Calculated properties

TaCo2 [Fd-3m], +1% biaxial strain in the (111) plane, other dimensions held
functional: PET-OMat-S (machine-learned potential)
energy relative to the unstrained cell: 3.869 meV/atom
mean in-plane stress, positive in tension: 4.762 GPa

AgCu2In [No. 123]
functional: PBE
density of states within about 0.2 eV of the Fermi level: 0.283 states/eV per atom
shear modulus (Hill average): 25.25 GPa
Young's modulus (Hill average): 69.84 GPa
Poisson's ratio (Hill average): 0.383
longitudinal speed of sound in a polycrystal: 3.823 km/s
transverse speed of sound in a polycrystal: 1.664 km/s

Lu4Ti3O12 [No. 148]
functional: PBE
volume: 11.4 Å³/atom

TiMo2C3 [No. 187]
functional: LDA (VWN)
density of states within about 0.4 eV of the Fermi level: 0.450 states/eV per atom

Na2Zn3Te4 [P-43m]
functional: LDA
lowest optical phonon at the zone centre (negative if imaginary): 54.56 cm⁻¹

W3S5Se [Cm], +3% biaxial strain in the (001) plane
functional: PBE+D3(BJ)
calculated band gap: 0.60 eV

Ce2Pt2CdPb [Cm], +4.5% biaxial strain in the (001) plane
functional: PBE
calculated band gap: 0.00 eV

zinc-blende indium nitride, under biaxial strain of +3% in the (111) plane
functional: PBE
volume: 16.7 Å³/atom
experiment: unstrained InN (P63mc): volume 15.39 Å³/atom (diffraction)

Pb2HfTiO6 [No. 107], at a pressure of 5 GPa
functional: HSE03
calculated smallest direct gap: 3.546 eV

ordered Zn3P0.5As1.5 [No. 166]
functional: r2SCAN
energy of formation: -0.05 eV/atom

RuCoPtSi6 [No. 44]
functional: PET-OMat-S (machine-learned potential)
volume: 14.5 Å³/atom

LaMgSi [No. 109]
functional: MACE-MPA-0 (machine-learned potential)
volume: 25.4 Å³/atom

MgFeO2 [No. 123]
functional: r2SCAN
density of states within about 0.2 eV of the Fermi level: 0.303 states/eV per atom
mean Fermi velocity: 4.615 10⁵ m/s
spin polarisation near the Fermi level: -59.22 %
largest spin moment on one atom: 3.025 μB

ordered Hf0.25Ti0.75O2 [No. 12], under biaxial strain of -2% in the (100) plane
functional: PBE
hole mass (harmonic mean over directions): 5.268 m_e

MnAs2PO9 [No. 15]
functional: PBE+U
lattice constant a: 14.01 Å
lattice constant b: 6.638 Å
lattice constant c: 10.09 Å
β of the conventional cell: 129.4 °

MnAu2 [No. 139], +3% biaxial strain in (001), no Poisson relaxation
functional: PBEsol
density of states within about 0.2 eV of the Fermi level: 0.349 states/eV per atom
mean Fermi velocity: 7.693 10⁵ m/s
spin polarisation near the Fermi level: -7.51 %
largest spin moment on one atom: 3.800 μB
energy relative to the unstrained cell: 25.18 meV/atom
mean in-plane stress, positive in tension: 7.799 GPa
experiment: unstrained MnAu2 (I4/mmm): ordered moment 3.6 μB (powder, for Mn, 0 K, neutron diffraction)

NbMoS2Se2 [No. 187], under biaxial strain of +3% in the (0001) plane
functional: rev-vdW-DF2
strain normal to the (0001) plane: -1.364 %

ordered PbS0.5Se0.5, freestanding sheet, fixed Sn2SSe cell
functional: LAK
remark: doubtful: the k-points may have missed a band edge, or a crossing of bands
ionization energy: 4.24 eV

ScInAlN3 [No. 8], under biaxial strain of -2.4% in the (001) plane
functional: PET-OMAD-S (machine-learned potential)
volume: 12.9 Å³/atom

InBNSb [P3m1]
functional: PBEsol
bulk modulus: 97 GPa

Sn2GeSiO8 [No. 65], under uniaxial strain of -1.2% in the [001] direction
functional: HSE06@PBE
calculated band gap: 3.36 eV

AlAs (aluminum arsenide)
functional: mBJ
calculated smallest direct gap: 2.883 eV
experiment: smallest direct gap 3.14 eV (zincblende, 300 K, transmission)

ordered W0.5Mo0.5S2 [No. 164]
functional: PBE+D3(BJ)
lattice constant a: 3.151 Å
lattice constant c: 24.20 Å
density: 6.513 g/cm³
mean distance to the nearest neighbour: 2.403 Å

MgTiO3 (magnesium titanate) [No. 140]
functional: HSE06
calculated band gap: 3.68 eV
experiment: MgTiO3 (R-3): band gap 3.7 eV (298 K)

Cu4CoPtNi2 [No. 99]
functional: PBE
energy of formation: 0.08 eV/atom

Cd4SSe2Te [No. 6], under biaxial strain of +1% in the (001) plane
functional: PET-MAD-S 1.6 (machine-learned potential)
energy relative to the unstrained cell: 1.185 meV/atom
mean in-plane stress, positive in tension: 0.652 GPa

BiTaC2 [No. 160]
functional: MACE-MPA-0+D3(BJ) (machine-learned potential)
remark: doubtful: it relaxed to a cell whose proportions differ from the given one's by over 8%
lowest optical phonon at the zone centre (negative if imaginary): 45.24 cm⁻¹

MnFeNi6 [Cmmm], +3% biaxial strain in the (001) plane, other dimensions held
functional: PBEsol
density of states within about 0.4 eV of the Fermi level: 0.853 states/eV per atom
spin polarisation near the Fermi level: -27.08 %
largest spin moment on one atom: 3.267 μB
energy relative to the unstrained cell: 25.84 meV/atom
mean in-plane stress, positive in tension: 11.98 GPa

ScCo2Si2 [I4/mmm]
functional: PBEsol
resistivity times mean free path, ρλ (along c): 10.12 10⁻¹⁶ Ω m²

MnFe2Ni [No. 123], under uniaxial strain of +1% in the [001] direction
functional: LDA
remark: doubtful
net moment: 0.54 μB/atom

ReMoO6 [No. 99]
functional: vdW-DF2
calculated band gap: 0.00 eV

potassium zinc fluoride fluoroperovskite, under uniaxial strain of -2.4% in the [001] direction
functional: PW91
calculated smallest direct gap: 5.282 eV